{"compound": "ordered GaAs0.25Sb0.75", "space_group": "Cm", "system": "gallium-site aluminum (site 2 of 6), 3.12% Al", "method": "DFT-HSE06", "a-axis lattice constant [Å]": 14.76, "unit-cell parameter b [Å]": 8.522, "unit-cell parameter c [Å]": 7.375, "average distance from the dopant site to its 4 nearest neighbors [Å]": 2.586, "atomic volume change ΔΩ/Ω_0 [%]": -0.025}
{"compound": "Mn2IrCo2NiGa2", "space_group": "P-4m2", "method": "DFT-PBEsol", "a-axis lattice constant [Å]": 4.095, "unit-cell parameter c [Å]": 5.738}
{"compound": "Sc3SiC", "space_group": "Pm-3m", "method": "DFT-r2SCAN", "a-axis lattice constant [Å]": 4.418}
{"compound": "chalcopyrite copper gallium selenide", "system": "gallium-site tungsten, 1 in 8", "method": "DFT-r2SCAN", "a-axis lattice constant [Å]": 5.607, "unit-cell parameter c [Å]": 11.16, "average distance from the dopant site to its 4 nearest neighbors [Å]": 2.433, "atomic volume change ΔΩ/Ω_0 [%]": 0.509}
{"compound": "YScO4", "space_group": "Cm", "method": "DFT-PBEsol", "a-axis lattice constant [Å]": 6.661, "unit-cell parameter b [Å]": 3.543, "unit-cell parameter c [Å]": 5.892}
{"compound": "SiO2", "space_group": "P1", "system": "C substituting for O (site 3 of 8), 1 in 32", "method": "DFT-PBEsol", "a-axis lattice constant [Å]": 4.970, "unit-cell parameter b [Å]": 7.135, "unit-cell parameter c [Å]": 7.147, "average distance from the dopant site to its 2 nearest neighbors [Å]": 1.804, "atomic volume change ΔΩ/Ω_0 [%]": 1.147}
{"compound": "Zr3Ti3GeSi2", "space_group": "P31m", "method": "DFT-r2SCAN", "a-axis lattice constant [Å]": 7.068, "unit-cell parameter c [Å]": 3.696}
{"compound": "SrFeGa4", "space_group": "Pmma", "method": "DFT-r2SCAN", "a-axis lattice constant [Å]": 7.766, "unit-cell parameter b [Å]": 3.976, "unit-cell parameter c [Å]": 7.404}
{"compound": "YRu2Ga2B", "space_group": "P4/mmm", "system": "ruthenium-site copper, 1 in 8", "method": "DFT-r2SCAN", "a-axis lattice constant [Å]": 4.146, "unit-cell parameter c [Å]": 5.426, "average distance from the dopant site to its 2 nearest neighbors [Å]": 2.056, "atomic volume change ΔΩ/Ω_0 [%]": -0.322}
{"compound": "beta-Ga2Se3", "space_group": "Cc", "expt.": "a = 6.661, b = 11.652, c = 6.649 Å (X-ray powder diffraction, on the paper's own axes)", "method": "DFT-HSE06", "a-axis lattice constant [Å]": 6.745, "unit-cell parameter b [Å]": 11.87, "unit-cell parameter c [Å]": 6.706}
{"compound": "Na3CrO4", "space_group": "I-42m", "method": "DFT-r2SCAN", "a-axis lattice constant [Å]": 5.059, "unit-cell parameter c [Å]": 9.094, "ρ_calc [g/cm³]": 2.639, "mean nearest-neighbour distance [Å]": 1.924, "minimum interatomic distance [Å]": 1.704}
{"compound": "In4Ga2P3Sb3", "space_group": "P1", "system": "indium-site aluminum (site 2 of 2), 1 in 8", "method": "DFT-r2SCAN", "a-axis lattice constant [Å]": 6.036, "unit-cell parameter b [Å]": 6.073, "unit-cell parameter c [Å]": 9.496, "average distance from the dopant site to its 4 nearest neighbors [Å]": 2.562, "atomic volume change ΔΩ/Ω_0 [%]": -1.649}
{"compound": "Cs2LiTlCl6", "space_group": "Fm-3m", "system": "Na substituting for Li, 1 in 4", "method": "DFT-r2SCAN", "a-axis lattice constant [Å]": 10.49, "average distance from the dopant site to its 6 nearest neighbors [Å]": 2.684, "atomic volume change ΔΩ/Ω_0 [%]": 1.939}
{"compound": "ScZr7", "space_group": "Immm", "method": "DFT-r2SCAN", "a-axis lattice constant [Å]": 3.170, "unit-cell parameter b [Å]": 9.914, "unit-cell parameter c [Å]": 11.97}
{"compound": "FeNi2", "system": "(001) surface slab, about 9 Å thick", "method": "DFT-PBEsol", "a-axis lattice constant [Å]": 3.493, "unit-cell parameter b [Å]": 10.48, "mean nearest-neighbour distance [Å]": 2.419, "separation of the outermost nuclei along the surface normal [Å]": 6.976}
{"compound": "Ru3Rh4Co7", "space_group": "P3m1", "method": "DFT-r2SCAN", "a-axis lattice constant [Å]": 2.630, "unit-cell parameter c [Å]": 28.95}
{"compound": "Y2Rh4AlGe3", "space_group": "P-4m2", "system": "Au substituting for Rh (site 1 of 3), 12.5% Au", "method": "DFT-r2SCAN", "a-axis lattice constant [Å]": 4.122, "unit-cell parameter c [Å]": 10.42, "average distance from the dopant site to its 4 nearest neighbors [Å]": 2.592, "atomic volume change ΔΩ/Ω_0 [%]": 1.256}
{"compound": "A15 trichromium silicide", "system": "chromium-site copper, 1 in 24", "method": "DFT-r2SCAN", "a-axis lattice constant [Å]": 4.486, "average distance from the dopant site to its 14 nearest neighbors [Å]": 2.620, "atomic volume change ΔΩ/Ω_0 [%]": 0.409}
{"compound": "BaMgY2O5", "space_group": "Immm", "method": "DFT-HSE06", "a-axis lattice constant [Å]": 3.762, "unit-cell parameter b [Å]": 5.763, "unit-cell parameter c [Å]": 11.33, "ρ_calc [g/cm³]": 5.668, "mean nearest-neighbour distance [Å]": 2.205, "minimum interatomic distance [Å]": 1.881}
{"compound": "full-Heusler TiCo2Ga", "system": "titanium-site zirconium, 1 in 8", "method": "DFT-PBEsol", "a-axis lattice constant [Å]": 5.783, "average distance from the dopant site to its 8 nearest neighbors [Å]": 2.562, "atomic volume change ΔΩ/Ω_0 [%]": 1.582}
{"compound": "Ti3Al", "space_group": "Pm-3n", "system": "Cd substituting for Al, 1 in 8", "method": "DFT-r2SCAN", "a-axis lattice constant [Å]": 5.121, "average distance from the dopant site to its 12 nearest neighbors [Å]": 2.896, "atomic volume change ΔΩ/Ω_0 [%]": 0.634}
{"compound": "CoFe3PtNi3", "space_group": "Cm", "method": "DFT-PBEsol", "a-axis lattice constant [Å]": 8.750, "unit-cell parameter b [Å]": 5.034, "unit-cell parameter c [Å]": 4.398, "ρ_calc [g/cm³]": 10.88, "mean nearest-neighbour distance [Å]": 2.480, "Co–neighbour distance averaged over the 12 closest atoms [Å]": 2.523}
{"compound": "β-ditantalum nitride", "system": "tantalum-site antimony, 1 in 18", "method": "DFT-r2SCAN", "a-axis lattice constant [Å]": 5.329, "unit-cell parameter c [Å]": 4.935, "average distance from the dopant site to its 3 nearest neighbors [Å]": 2.431, "atomic volume change ΔΩ/Ω_0 [%]": 1.626}
{"compound": "Nb2Ni7", "space_group": "C2/m", "system": "niobium-site vanadium, 25% V", "method": "DFT-r2SCAN", "a-axis lattice constant [Å]": 4.496, "average distance from the dopant site to its 16 nearest neighbors [Å]": 2.756, "atomic volume change ΔΩ/Ω_0 [%]": -1.607}